First-principles data

| crystal | space group | system | functional | remark | result | observed |
|---|---|---|---|---|---|---|
| Au2Ag3In5Bi2 | Cm | on the lattice of Au2Ag3In5Sn2 | DFT-r2SCAN | - | D(E) averaged from about 0.4 eV below to about 0.4 eV above E_F 0.360 states/eV per atom | - |
| C2N4Nb3W3 | #8 | ε_biax = +2.25% in the (001) plane | r²SCAN+rVV10 | - | D(E) averaged from about 0.4 eV below to about 0.4 eV above E_F 0.160 states/eV per atom | - |
| HfTi3Si8 | Amm2 | +2.25% shear strain between [100] and [010] | DFT-PBEsol | - | D(E) averaged from about 0.4 eV below to about 0.4 eV above E_F 0.283 states/eV per atom; strain-induced change in total energy 3.351 meV/atom; shear stress τ 3.273 GPa | - |
| vanadium diselenide | #164 | - | DFT-r2SCAN | - | D(E) averaged from about 0.4 eV below to about 0.4 eV above E_F 0.499 states/eV per atom; largest local spin magnetic moment μ_spin 1.116 μ_B | - |
| Ge2PbSi | #216 | - | DFT (LDA) | - | D(E) averaged from about 0.4 eV below to about 0.4 eV above E_F 0.188 states/eV per atom | - |
| N6Nb5 | #193 | ε_biax = -1% in the (11-20) plane | DFT-r2SCAN | doubtful | D(E) averaged from about 0.4 eV below to about 0.4 eV above E_F 0.276 states/eV per atom | - |
| FeGe2 | Fmmm | - | DFT-PBEsol | - | D(E) averaged from about 0.4 eV below to about 0.4 eV above E_F 0.474 states/eV per atom; largest local spin magnetic moment μ_spin 1.283 μ_B | FeGe2 (I4/mcm): ordered moment 1.2 μB (for Fe) |
| O8TiV3 | #12 | +0.75% shear deformation between [100] and [010] | DFT (LDA) | - | D(E) averaged from about 0.4 eV below to about 0.4 eV above E_F 0.566 states/eV per atom; electron spin polarization in an energy window around E_F 56.51 %; largest local spin magnetic moment μ_spin 0.872 μ_B | - |
| C3NbTa2 | #12 | - | DFT (LDA) | - | D(E) averaged from about 0.4 eV below to about 0.4 eV above E_F 0.320 states/eV per atom | - |
| Al3C6Hf4 | #194 | - | DFT-PBEsol | - | D(E) averaged from about 0.4 eV below to about 0.4 eV above E_F 0.085 states/eV per atom | - |
| CaIn10Rh2Zr | #47 | -2.4% axial strain in the [001] direction | optB88-vdW | - | D(E) averaged from about 0.4 eV below to about 0.4 eV above E_F 0.423 states/eV per atom; strain-induced change in total energy 3.503 meV/atom; tension-positive uniaxial stress -2.059 GPa | - |
| hexagonal GaMnPt | - | AFM stacking of FM (10-10) layers | DFT-PBE | - | D(E) averaged from about 0.4 eV below to about 0.4 eV above E_F 0.614 states/eV per atom; largest local spin magnetic moment μ_spin 3.467 μ_B; total energy relative to the ferromagnetically initialized calculation 42.08 meV per Mn atom | - |